- Li4NCl(11-20) [R-3m], thickness t = 3.6 Å: DFT-PBEsol mean distance to the closest neighbouring atom 1.953 Å, separation of the film's two opposite outermost atomic planes 2.126 Å, separation of the closest pair of atoms 1.866 Å
- HfZr2S6 [P-3m1], neutral zirconium antisite on the hafnium site (Zr_{Hf}), relative to the pure elements, supercell of 36 atoms: MACE-MPA-0+D3(BJ) (machine-learned potential) E_form 0.2 eV
- ThCoSi3 [I4mm], aluminum atom occupying a silicon lattice site (Al_{Si}) (5-fold site), on 1 of 15 sublattice sites: r2SCAN+SOC density of states N(E) averaged over approximately E_F ± 0.4 eV 0.355 states/eV per atom
- Mn2Fe5Co [C2/m]: DFT-PBE magnetic moment 1.8 μB per atom
- HfZrO4(100) [P21], thickness t = 10.1 Å: DFT-PBEsol electron affinity χ 3.7 eV
- Cs2SiF6 [Fm-3m]: PET-OMAD-S (machine-learned potential) atomic volume 19 Å^3/atom; vs experiment: volume = 19.52 Å³/atom (diffraction)
- Co2Ag2Al3 [Cm]: DFT-PBE density of states N(E) averaged over approximately E_F ± 0.2 eV 0.499 states/eV per atom
- P4S3Se3 [Cm], neutral missing sulfur atom (v_{S}) (3-fold site), supercell of 30 atoms: vdW-DF-C09 density of states N(E) averaged over approximately E_F ± 0.4 eV 0.212 states/eV per atom
- Cr3Si [Pm-3n], neutral Cr vacancy, 32-atom cell: DFT-PBEsol density of states N(E) averaged over approximately E_F ± 0.4 eV 0.725 states/eV per atom, total spin moment m_s of the cell 0.036 μB, largest local magnetic moment (spin contribution) 0.029 μB
- B5P3As2 [Imm2], selenium atom occupying a phosphorus lattice site (Se_{P}) (site 2 of 2), on 1 of 9 sublattice sites: DFT-PBEsol calculated widest band gap in the vicinity of the Fermi level 0.860 eV, calculated energy separation between the highest filled and lowest empty states 0.000 eV
- 2H-SnS2 [P-3m1], freestanding sheet, 2-layer stack: PBE+D3(BJ) electron affinity χ 5.3 eV; vs experiment: SnS2 (P-3m1): electron affinity = 4.16 eV (single crystal, 300 K, slight surface contamination, possible band bending, XPS and IPES)
- WMoGe2Si2 [C2/m], (110) surface, 6.0 Å film: DFT-PBEsol mean distance to the closest neighbouring atom 2.555 Å, separation of the film's two opposite outermost atomic planes 4.981 Å, separation of the closest pair of atoms 2.512 Å